Crystal	Space group	System	Functional	Result	observed
TiZrMg2O6	R3	+1% biaxial strain in the (11-20) plane	DFT-PBEsol	median optical transition energy 7.016 eV; strain energy 1.749 meV per atom; mean biaxial stress (tension positive) 2.839 GPa	-
Ti2CuSb3	P-4m2	-	SCAN+rVV10	V/N 19.2 Å^3/atom	volume 22.18 Å³/atom (diffraction)
rock-salt InAs	Fm-3m	-	DFT-HSE06	V/N 22.8 Å^3/atom	InAs (F-43m): volume 27.79 Å³/atom (diffraction)
InAu6Cr	P4/mmm	spins alternating (110) planes	DFT-r2SCAN	theoretical density 15.71 g/cm^3; ⟨dNN⟩ 2.899 Å	-